compound & symmetry & case & functional & remark & result & experimental value \\
\hline
WMnNiAl & F-43m & +4.5% shear strain between [001] and [110] & HSE06 & - & calculated electronic band gap 0.00 eV & - \\
Hf$_{2}$CN & I4$_{1}$/amd & - & HSE12s+SOC & - & DOS near E$_{F}$ (about ±0.2 eV) 0.171 states/eV per atom & - \\
ScPt$_{2}$Ga intermetallic & P6$_{3}$/mmc & - & HSEsol & - & lowest zone-center optical phonon frequency (negative if imaginary) 61.29 1/cm & - \\
ZnScInSSe₃ & P1 & - & PBEsol & - & lowest zone-center optical phonon frequency (negative if imaginary) 60.42 1/cm; mean high-frequency relative permittivity 7.014; orientationally averaged refractive index in the long-wavelength limit 2.648 & - \\
Ta$_{5}$W intermetallic & P$\bar{3}$m1 & under 4 GPa & HSE06 & - & calculated electronic band gap 0.00 eV & - \\
LaTaO$_{4}$ (lanthanum orthotantalate) & I4$_{1}$/a & under 1.5 GPa & r²SCAN+D3(BJ)-ATM & - & volume per atom 13.9 Å3/atom & LaTaO4 (Cmc21) at ambient pressure: volume 13.61 Å³/atom (diffraction) \\
indium aluminum nitride InAl$_{2}$N$_{3}$ & P$\bar{3}$m1 & under 3 GPa & ωB97X & - & calculated electronic band gap 8.79 eV & - \\
Au$_{2}$AsPO$_{8}$ & C2 & +2.4% uniaxial deformation along [010] & r2SCAN & - & volume per atom 14.9 Å3/atom & - \\
Ca$_{2}$OTe & P4/nmm & - & GLLB-SC & - & CBM effective mass 0.37 m_0 & - \\
magnesium iron oxide MgFeO$_{2}$ & P4/mmm & - & r2SCAN & - & volume per atom 9.6 Å3/atom & - \\
brownmillerite Sr$_{2}$In$_{2}$O$_{5}$ & - & -1.6% uniaxial deformation along [100] & HSE06 & - & calculated direct gap E$_{g}$,dir 2.373 eV & - \\
copper lutetium selenide CuLuSe$_{2}$ & P3m1 & - & HSE06 & - & volume per atom 28.1 Å3/atom & - \\
B$_{4}$As$_{3}$N & P$\bar{4}$3m & - & PBEsol0 & - & calculated electronic band gap 1.64 eV & - \\
RbNaAl2Si2 & P4mm & - & PBEsol & - & volume per atom 24.6 Å3/atom & - \\
3R-niobium(IV) selenide & R3m & (0001) biaxial strain, ε = -1% & r²SCAN+D3(BJ) & - & ε$_{⊥}$ (normal to the (0001) plane) 0.371 % & - \\
Cu3Ni3Sn2 & Fmmm & -3% biaxial strain in the (100) plane & PET-OMat-S (machine-learned potential) & - & volume per atom 13.3 Å3/atom & - \\
Co3RhFe2Ga2 & Fmmm & - & HSE06 & - & energy of mixing ΔE$_{mix}$ (reference states: Co$_{2}$FeGa and Rh$_{2}$FeGa, both in space group P4/mmm) -26.85 meV per atom; Hill-averaged Poisson ratio 0.244; polycrystalline P-wave velocity 5.665 km/s; polycrystalline shear wave velocity 3.295 km/s; θ$_{D}$ from elastic constants 467.4 K & - \\
W$_{2}$NiAl$_{3}$ intermetallic & R$\bar{3}$m & uniaxial [0001] strain of -4.5%, laterally clamped & CHGNet 0.3.0 (machine-learned potential) & - & lowest zone-center optical phonon frequency (negative if imaginary) -28.34 1/cm & - \\
Na$_{2}$AsPS$_{4}$ & P1 & - & PBEsol & - & volume per atom 22.6 Å3/atom & - \\
Ga$_{2}$SSe$_{2}$ & I4$_{1}$md & - & r2SCAN & - & CBM effective mass 0.24 m_0 & - \\
In6Te5S & Cm & - & r²SCAN+D3(BJ) & - & E$_{f}$ -0.49 eV per atom & - \\
CoB (cobalt monoboride) & Pnma & applied [001]–[010] shear of +1.5% & WC & - & DOS near E$_{F}$ (about ±0.2 eV) 0.211 states/eV per atom & - \\
HfTiRuPtSb2 & Cc & +1.6% uniaxial strain along [010] & PET-MAD-S 1.6 (machine-learned potential) & - & volume per atom 20.3 Å3/atom & - \\
HfGeS$_{2}$ & R$\bar{3}$m & - & HSE06 & - & lowest zone-center optical phonon frequency (negative if imaginary) 45.95 1/cm & - \\
Sn$_{2}$SiGeSe$_{8}$ & P$\bar{1}$ & - & HSE06+D3(BJ) & doubtful & hole conductivity effective mass (directional harmonic mean) 0.381 m_0 & - \\
silver bismuth antimonide Ag$_{6}$BiSb & Pmm2 & - & WC & - & DOS near E$_{F}$ (about ±0.4 eV) 0.296 states/eV per atom & - \\
Na2MgZrTe4 & P2/m & - & HISS & - & calculated direct gap E$_{g}$,dir 0.974 eV & - \\
Ti$_{3}$Cr$_{2}$Si$_{2}$C$_{7}$ & R3m & - & r2SCAN & - & E$_{f}$ -0.09 eV per atom & - \\
zirconium platinum silicide ZrPtSi$_{2}$ & R$\bar{3}$m & - & PBEsol & - & bulk elastic modulus 162 GPa & - \\
P$_{2}$Te$_{2}$O$_{7}$ & C2/m & - & PBEsol & doubtful & CBM effective mass 0.98 m_0 & - \\
Sr$_{3}$Ca$_{3}$GeS$_{8}$ & R$\bar{3}$m & - & SevenNet-0 (machine-learned potential) & - & G$_{H}$ 26.84 GPa; Young's modulus (Voigt–Reuss–Hill average) 68.50 GPa; c$_{11}$ 81.90 GPa; c$_{12}$ 31.35 GPa; c$_{13}$ 36.50 GPa; c$_{33}$ 87.30 GPa & - \\
magnesium mercury sulfide MgHg$_{2}$S$_{3}$ & Cc & +2.4% uniaxial deformation along [010] & HSE06 & - & calculated electronic band gap 1.55 eV & - \\